DFT results

1. SSeZn2 (No. 186), +2% equibiaxial strain in (0001): GGA-PBE volume 22.5 Å³ per atom
2. CaLiSn (No. 194): GGA-PBEsol volume 25.8 Å³ per atom
3. CuAu-ordered GaInP2 (No. 115), +0.8% equibiaxial strain in (001): GGA-PBEsol (remark: doubtful) static k value 14.1
4. Mg3ZnO4 (Pmm2), +1.5% biaxial strain in the (010) plane: mBJ calculated energy band gap 3.69 eV
5. Ba4HfO6 (No. 167): SevenNet-0 (machine-learned potential) volume 19.0 Å³ per atom
6. InO2Pb (No. 123): revPBE+D3(BJ) electronic DOS in a window of about ±0.2 eV centered on the Fermi energy 0.301 states/eV per atom, ⟨vF⟩ 5.018 10⁵ m/s
7. Fe2MnNi3 (No. 51), uniaxial strain ∥ [001]: -1.5%: MEAM (force field) volume 11.5 Å³ per atom
8. Li4Tl2CSe (R-3m): AM05 calculated energy band gap 0.00 eV
9. rhombohedral barium titanium oxide, -1.5% equibiaxial strain in (0001): MACE-MPA-0 (machine-learned potential) volume 13.1 Å³ per atom; vs experimental value: unstrained BaTiO3 (R3m): volume = 12.84 Å³/atom (diffraction)
10. Ru5Ni3 (Pmm2), -1.2% biaxial strain in the (001) plane: GGA-PBEsol volume 12.2 Å³ per atom
11. HfMoN2 (No. 187), -2% equibiaxial strain in (0001): PET-MAD-S 1.6 (machine-learned potential) energy difference ΔE with respect to the unstrained lattice 16.77 meV per atom, mean in-plane stress (negative in compression) -12.93 GPa
12. BaO6Ru2Sr (No. 38), uniaxial strain ∥ [100]: +3%: MACE-MPA-0 (machine-learned potential) energy difference ΔE with respect to the unstrained lattice 6.462 meV per atom, stress along the uniaxial loading direction (positive for tension) 5.106 GPa
13. GaIn3Se4, 2D sheet, uniaxial strain of +1.2% in the sheet plane, transverse to the shortest primitive vector: HSE06@PBE calculated energy band gap 2.02 eV
14. PtS5SeSn2 (No. 156): rev-vdW-DF2 formation energy from the elements -0.46 eV per atom
15. MoS3Se3W2, 2D sheet: GGA-PBEsol (remark: doubtful) ionisation energy 5.37 eV
16. AgAl6CoCu2 (No. 156), uniaxial strain ∥ [0001]: -0.8%: GGA-PBEsol electronic DOS in a window of about ±0.2 eV centered on the Fermi energy 0.200 states/eV per atom, stress along the uniaxial loading direction (positive for tension) -2.074 GPa
17. Al2GaInN4 (No. 6): PBE0@PBE calculated energy band gap 3.20 eV
18. low cristobalite (silicon(IV) oxide): non-SCC DFTB (tight binding) ΔE relative to P63/mmc -26.92 meV per atom
19. Ge2Si3Sn (No. 156): r²SCAN orientationally averaged effective hole mass (harmonic average) 0.145 m_0
20. NbSe4V (No. 65): r²SCAN magnetic moment per atom 0.28 Bohr magnetons per atom
21. elpasolite Cs2F6InNa: GGA-PBEsol density 4.925 g/cc, mean nearest-neighbor separation 2.327 angstrom, a 8.871 angstrom, Na-site bond length averaged over the 6 nearest neighbours 2.343 angstrom; vs experimental value: density = 4.87 g/cm³ (K2NaCrF6 type, X-ray density), a = 8.905 Å (K2NaCrF6 type, Guinier powder X-ray diffraction)
22. AlW2 (No. 136), +1% equibiaxial strain in (110): r²SCAN electronic DOS in a window of about ±0.4 eV centered on the Fermi energy 0.504 states/eV per atom, energy difference ΔE with respect to the unstrained lattice 4.443 meV per atom, mean in-plane stress (negative in compression) 4.635 GPa
23. CaIn2Sn (No. 123): PET-OMAD-S (machine-learned potential) compression modulus 45 GPa
24. BaClPTi (No. 160): PET-OMat-S (machine-learned potential) single-crystal elastic constant C11 34.16 GPa, single-crystal elastic constant C12 23.68 GPa, single-crystal elastic constant C13 28.89 GPa, single-crystal elastic constant C33 71.45 GPa, single-crystal elastic constant C44 10.50 GPa